First-principles data

| formula | space group | case | expt. | method | remark | result |
|---|---|---|---|---|---|---|
| ZnGeN₂ | R3m | - | ZnGeN2 (Pna21): volume 11.40 Å³/atom (diffraction) | PET-OMat-S (machine-learned potential) | - | volume 12 A^3/atom |
| Heusler MgNi₂In | - | (001) biaxial strain, ε∥ = +1.5%, ε⊥ = 0 | - | PBEsol | - | calculated E_gap 0.0 eV |
| TaWCN | Pmm2 | +2% biaxial strain in the (001) plane, other dimensions held | - | PBEsol | - | density of electronic states g(E) within roughly 0.2 eV on either side of the Fermi level 0.075 states/eV per atom; energy relative to the unstrained structure 24.20 meV per atom; average in-plane normal stress (+ tensile, − compressive) 17.84 GPa |
| ScYO3 | P3m1 | at 10 GPa | - | PBEsol | - | directionally averaged hole effective mass (harmonic mean) 0.845 mₑ |
| ErFeGe₂O₇ | C2/m | - | - | PBE+U | - | volume 13 A^3/atom |
| ordered Li₀.₅K₀.₅TaO₃ | R3 | - | - | PBE | - | volume 13 A^3/atom |
| ordered GaP₀.₅Sb₀.₅ | P4̄m2 | (001) biaxial strain, ε∥ = +1.5%, ε⊥ = 0 | - | PBE+D4 | doubtful: the gap is so narrow that the bands may be crossed or inverted | calculated minimum direct band gap 0.065 eV |
| GaN₅O₁₄ | I4̄ | at 4.5 gigapascals | - | r²SCAN+D3(BJ) | - | calculated E_gap 2.4 eV |
| MnP-type NiGe | - | - | - | PBE | - | formation energy -0.3 eV/atom |
| Zr₉Mo₄Ni | P6₃/mmc | - | - | PBE | - | length of lattice vector a 8.797 angstrom; unit cell dimension c 8.454 angstrom |
| Eu2TiNi3 | P-3 | - | - | PBE+U | - | largest on-site spin moment 6.730 μ_B |
| ordered AlTe₀.₂₅Se₀.₅S₀.₂₅ | P3m1 | - | - | PBE+D4 | - | conduction-band effective mass 0.45 mₑ |
| ordered ZnS₀.₅Se₀.₅ | Cm | - | - | LDA | - | calculated E_gap 1.5 eV |
| BaSrNiWO₆ | F4̄3m | ε_[001] = +1.6%, uniaxial | - | PBEsol | - | volume 13 A^3/atom |
| HfNiAl₂ | I4/mmm | at 4.5 gigapascals | - | PBEsol | - | D_calc 8.229 g/cm^3; mean nearest-neighbour distance 2.672 angstrom; average nearest-neighbor distance at the 12-coordinate Hf site 2.809 angstrom |
| ordered SnSe₀.₅Te₀.₅ | - | sheet | - | PBEsol | - | conduction band minimum below the vacuum level 3.5 eV |